First-principles data

Mn6CN2 (P-31m, trigonal) by LDA (remark: doubtful: it relaxed to a cell whose proportions differ from the given one's by over 8%) → volume 8.7 Å³/atom
As2SeSBr2 (Pm, monoclinic) by rVV10 → energy of formation -0.45 eV/atom
H8TiN2F6 (P-3m1, trigonal), at a pressure of 3 GPa by HSE06+D3 → calculated smallest direct gap 7.239 eV, median energy of the optical transitions 15.02 eV
ordered Hf0.75Ti0.25Fe2 (R3m, rhombohedral), under biaxial strain of +0.75% in the (10-10) plane by PBEsol (remark: doubtful) → lattice constant a 4.815 Å, lattice constant c 23.83 Å, density 10.65 g/cm³, mean distance to the nearest neighbour 2.541 Å, shortest distance from Hf to its first shell of neighbours 2.790 Å, longest distance from Hf to its first shell of neighbours 3.008 Å
ordered Hf0.5Zr0.5O2 (I4_1/a, tetragonal), (001) in-plane biaxial strain of +1%, no out-of-plane cell relaxation by HSE06@PBE → calculated band gap 6.13 eV
V2Sb (I4/mmm, tetragonal) by PET-OMat-S (machine-learned potential) → lowest optical phonon at the zone centre (negative if imaginary) 158.6 cm⁻¹
BaAg2HfSe4 (I222, orthorhombic) by PBEsol → lattice constant a 6.699 Å, lattice constant b 7.571 Å, lattice constant c 8.488 Å, density 6.538 g/cm³, mean distance to the nearest neighbour 2.627 Å
Cu3AsSe4 (Amm2, orthorhombic) by r2SCAN → density of states within about 0.4 eV of the Fermi level 0.536 states/eV per atom, energy relative to the I-42m order 58.25 meV/atom
Ba2TlNbO6 (I4/m, tetragonal) by revTPSS (remark: doubtful: it includes the strain energy of another functional's geometry) → energy of formation -2.40 eV/atom
molybdenum diarsenide (C2/m, monoclinic), (010) in-plane biaxial strain of +2%, no out-of-plane cell relaxation by PBEsol → calculated band gap 0.00 eV; vs measured: unstrained MoAs2 (C2/m): band gap 0 eV (a metal, no gap)
SnPt3Te8 (P-3m1), -1% biaxial strain in the (0001) plane by r2SCAN+D3(BJ) → volume 25.9 Å³/atom
nickel by PBEsol → volume 10.4 Å³/atom; vs measured: volume 10.94 Å³/atom (diffraction)
BaLuCuS2Se (Cmcm, orthorhombic), in the BaLaCuS2Se lattice by r2SCAN → mean electron mass 0.58 m_e
TaCo2 (Fd-3m), at 3 GPa by rev-vdW-DF2 → density of states within about 0.2 eV of the Fermi level 1.481 states/eV per atom, spin polarisation near the Fermi level -6.59 %, largest spin moment on one atom 0.151 μB
Cs4Ca2Cl4IBr3 (Amm2, orthorhombic), [010] axis strained uniaxially by +1% by HSE06 → longest distance from Cl to its first shell of neighbours 2.743 Å, mean transverse strain -0.260 %
Ti3Pd4Si4 (Immm, orthorhombic) by MACE-MPA-0 (machine-learned potential) → lowest optical phonon at the zone centre (negative if imaginary) 79.37 cm⁻¹
YCoNi3Sn6 (Cm, monoclinic), under biaxial strain of -2% in the (001) plane by PBEsol → volume 18.6 Å³/atom
Fe4TiSi3 (P4/mmm, tetragonal), under biaxial strain of +2% in the (001) plane by LDA → density of states within about 0.2 eV of the Fermi level 0.278 states/eV per atom
RuAg3Co2 (P3m1, trigonal) by PET-OMat-S (machine-learned potential) → elastic constant C44 27.94 GPa, Poisson's ratio (Hill average) 0.350, longitudinal speed of sound in a polycrystal 4.407 km/s, transverse speed of sound in a polycrystal 2.118 km/s, elastic Debye temperature 288.7 K
TaCu5 (P4/mmm) by PBEsol → reflectance at 589 nm 71.69 %, refractive index at 589 nm 1.603, extinction coefficient at 589 nm 3.984, extinction coefficient at 193 nm 2.159
Hf2ZrTiO8 (P-42m, tetragonal), under biaxial strain of -0.5% in the (001) plane by r2SCAN → energy relative to the unstrained cell 0.991 meV/atom, mean in-plane stress, positive in tension -2.389 GPa
Cu2HgGeSeS2Te (Cm, monoclinic), in the Cu2HgSiSeS2Te lattice by r2SCAN → shear modulus (Hill average) 22.98 GPa, Young's modulus (Hill average) 62.34 GPa, Poisson's ratio (Hill average) 0.356, longitudinal speed of sound in a polycrystal 4.051 km/s, transverse speed of sound in a polycrystal 1.913 km/s
Sn5Ge3O8 (P4mm), +2.4% biaxial strain in the (001) plane, other dimensions held by rev-vdW-DF2 → calculated smallest direct gap 1.333 eV
Pd5AuIn4 (P4/mmm, tetragonal) by r2SCAN → volume 17.2 Å³/atom